Calculated properties

titanium oxide (TiO2) [#152]
functional: MACE-MPA-0 (machine-learned potential)
mean atomic volume: 19.7 A^3/atom
experiment: TiO2 (P42/mnm): volume = 10.41 Å³/atom (diffraction)

AlGaTeSe [P3m1]
functional: PET-OMat-S+D3(BJ) (machine-learned potential)
mean atomic volume: 27.3 A^3/atom